Computed values

compound  space group  system  theory  remark  result  measured
Mg2SnSiO6  R3, No. 146  -  MACE-MPA-0+D3(BJ) (machine-learned potential)  -  average volume per atom 10.1 A^3/atom  -
CdGeN2  P3m1  +3% biaxial strain in the (10-10) plane  LDA  -  average volume per atom 13.7 A^3/atom  -
hexagonal molybdenum monophosphide  -  [1-100]–[11-20] shear strain: +1.12%  CHGNet 0.3.0 (machine-learned potential)  without LO-TO splitting  ω_max(Γ) 268 cm⁻¹  unstrained MoP (P-6m2): highest zone-centre phonon = 409 cm⁻¹ (single crystal, Raman at room temperature)
InBAsP  Pmm2, No. 25  -  TPSS  -  formation energy from the elements 0.17 eV atom⁻¹  -
NiSi (nickel monosilicide)  P6_3/mmc, No. 194  starting from the wurtzite structure  PBEsol  -  density of states N(E) averaged over approximately EF ± 0.2 eV 0.480 states/eV per atom; avg. Fermi velocity vF 7.107 10⁵ m/s; E − E(P213) 462.2 meV/atom  -
Li5In4  P-3m1, No. 164  uniaxially strained by +1.6% along [11-20]  PBEsol  -  density of states N(E) averaged over approximately EF ± 0.2 eV 0.168 states/eV per atom; E_strain 0.801 meV/atom; uniaxial stress (tension positive) 1.014 GPa  -
Na3As-type trirubidium arsenide  -  (0001)-plane biaxial strain: -2%  PBE+D4  -  E_strain 2.958 meV/atom; avg. in-plane stress (+ = tension) -0.578 GPa  -
TiSnS4  I-4, No. 82  uniaxial [001] strain of +3%, laterally clamped  r²SCAN  -  computed lowest direct bandgap 1.462 eV  -
Li3Ni3AgO8  R-3m, No. 166  under 15 GPa  LDA (VWN)  -  net magnetization 0.18 μB/atom  -
Ca3CoSi2O8  C2/c  -  PBE+U  -  maximum site-projected spin moment 2.750 Bohr magnetons  -
K3CrF7  P4/mbm, No. 127  AFM stacking of FM (100) layers  PBE  -  maximum site-projected spin moment 1.876 Bohr magnetons; energy difference ΔE relative to the ferromagnetically initialised solution -0.14 meV per Cr atom  -
SnSi2O6  C222, No. 21  -  r²SCAN  -  mass per unit volume 3.091 g cm⁻³; mean nearest-neighbour (NN) spacing 1.646 Å; a-axis lattice constant 5.188 Å; lattice parameter b 9.558 Å; c-axis lattice parameter 5.869 Å; mean distance between the tin site and the 4 closest atoms 1.923 Å  -
Sc3GaO6  R3, No. 146  under 5 GPa  PBEsol  -  average volume per atom 11.4 A^3/atom  -
Li2TaNbO6  R3, No. 146  R3 configuration, 75% heteroatomic pairs  PBE  -  total energy with respect to the R3 configuration with 25% unlike-atom pairs 40.48 meV/atom  -
Mn6Pt5Cu  Pmmm, No. 47  -2.4% (010) biaxial strain, out-of-plane dimension fixed  PBE  -  mean nearest-neighbour (NN) spacing 2.643 Å; min. Pt–1NN distance 2.635 Å; distance from Pt to its farthest first-shell neighbor 2.947 Å  -
chalcopyrite silver indium diselenide  -  (001)-plane biaxial strain: -2%  LDA  -  min. optical phonon freq. at Γ (imag. as negative) 26.73 cm⁻¹  -
Al4PAs2Sb  Pm, No. 6  uniaxially strained by +2.4% along [001]  HSE06  -  computed lowest direct bandgap 1.328 eV  -
Al3PAs2  I-4m2, No. 119  uniaxially strained by -0.75% along [100]  GW (G0W0@PBE)  -  computed VBM–CBM gap 2.09 eV  -
ZnBe2N2  P-3m1, No. 164  -  rSCAN  -  average electron effective mass 0.32 m_e  -
GeZn2O3  P3m1  -  MACE-MPA-0 (machine-learned potential)  without LO-TO splitting  ω_max(Γ) 534 cm⁻¹  -
TaOs2Al  Fm-3m, No. 225  -  MACE-MPA-0 (machine-learned potential)  -  average volume per atom 14.9 A^3/atom  -
Na3PaF8 (sodium octafluoroprotactinate)  I4/mmm, No. 139  uniaxial [001] strain of +2.4%, laterally clamped  r²SCANh  -  computed VBM–CBM gap 6.02 eV  -
Bi2O2Se (bismuth oxyselenide)  I4/mmm, No. 139  +1.6% (110) biaxial strain, out-of-plane dimension fixed  SCAN  doubtful: it includes the strain energy of another functional's geometry  E_strain 0.786 meV/atom  -
4H-germanium  P6_3/mmc, No. 194  [1-100]–[0001] shear strain: +3.38%  LDA  without LO-TO splitting  ω_max(Γ) 296 cm⁻¹  unstrained Ge (diamond, Fd-3m): highest zone-centre phonon = 300.7 cm⁻¹ (single crystal, 298 K, Raman scattering)
SrCo4O7  C2/c, No. 15  -  PBE+U  -  a-axis lattice constant 13.49 Å; lattice parameter b 9.317 Å; c-axis lattice parameter 5.767 Å; conventional unit cell angle β 106.5 degrees  -
HfSi3C2Ge2  R3m, No. 160  -  PBEsol  doubtful  density of states N(E) averaged over approximately EF ± 0.2 eV 0.382 states/eV per atom  -
LaTaO4 (lanthanum orthotantalate)  P-4m2, No. 115  -  GW (G0W0@PBE)  -  computed lowest direct bandgap 3.813 eV  -
Ge3Si13  Cm, No. 8  uniaxially strained by +2% along [100]  PBE0@PBE  -  computed VBM–CBM gap 1.60 eV  -
Cs3ZnBr5  I4/mcm, No. 140  -4.5% (001) biaxial strain, out-of-plane dimension fixed  PBEsol  doubtful  directional harmonic mean hole mass ⟨1/mh*⟩⁻¹ 1.438 m_e  -
RbTlNiO2  Cccm, No. 66  -  PBE+U  -  maximum site-projected spin moment 1.780 Bohr magnetons  -
SiGe15  P3m1, No. 156  (0001)-plane biaxial strain: +1%  PBEsol  -  avg. in-plane stress (+ = tension) 1.497 GPa  -
CdI2-type hafnium disulphide  -  [1-100]–[0001] shear strain: +1.5%  GW (G0W0@PBE)  -  computed lowest direct bandgap 2.797 eV  -